DFT (r2SCAN) run on KTaO3 (space group Pm-3m), temperature: 300 finished: lattice contribution to the thermal conductivity at 300 K, maximized over direction (Boltzmann equation, r2SCAN functional) = 9.43 W/m-K, direction-averaged phonon thermal conductivity of the isotopically pure crystal at 300 K from the Boltzmann transport equation with r2SCAN = 9.48 W/m-K, fractional four-phonon contribution to the inverse lifetime of heat-carrying phonons at 300 K from Boltzmann transport theory at the r2SCAN level = 27.0 %, phonon mean free path at which the normalized cumulative κL reaches 0.5 (BTE with r2SCAN, T = 300 K) = 5.7 nm, a-axis lattice thermal conductivity at 300 K (r2SCAN, phonon BTE) = 9.43 W/m-K, κL along b at 300 K (r2SCAN, phonon BTE) = 9.43 W/m-K; vs measured: thermal conductivity = 13.4 W/(m K) (300 K, 3-omega)
DFT (r2SCAN) run on silver metaantimonate (space group Pnn2, no. 34), temperature: 300 finished: lattice contribution to the thermal conductivity at 300 K, maximized over direction (Boltzmann equation, r2SCAN functional) = 0.76 W/m-K, direction-averaged phonon thermal conductivity of the isotopically pure crystal at 300 K from the Boltzmann transport equation with r2SCAN = 0.76 W/m-K, fractional four-phonon contribution to the inverse lifetime of heat-carrying phonons at 300 K from Boltzmann transport theory at the r2SCAN level = 13.0 %, phonon mean free path at which the normalized cumulative κL reaches 0.5 (BTE with r2SCAN, T = 300 K) = 0.9 nm, a-axis lattice thermal conductivity at 300 K (r2SCAN, phonon BTE) = 0.76 W/m-K, κL along b at 300 K (r2SCAN, phonon BTE) = 0.76 W/m-K
r2SCAN+rVV10 run on chalcopyrite-ordered InGaAs₂, temperature: 300 finished: lattice contribution to the thermal conductivity at 300 K, maximized over direction (Boltzmann equation, r2SCAN functional) = 17.23 W/m-K, direction-averaged phonon thermal conductivity of the isotopically pure crystal at 300 K from the Boltzmann transport equation with r2SCAN = 16.69 W/m-K, fractional four-phonon contribution to the inverse lifetime of heat-carrying phonons at 300 K from Boltzmann transport theory at the r2SCAN level = 10.0 %, phonon mean free path at which the normalized cumulative κL reaches 0.5 (BTE with r2SCAN, T = 300 K) = 280.4 nm, a-axis lattice thermal conductivity at 300 K (r2SCAN, phonon BTE) = 17.23 W/m-K, κL along b at 300 K (r2SCAN, phonon BTE) = 17.23 W/m-K; vs measured: In0.5Ga0.5As (alloy, F-43m): thermal conductivity = 0.05 W/(cm K), or 5 W/(m K) (polycrystal, lattice part, minimum of the alloy series)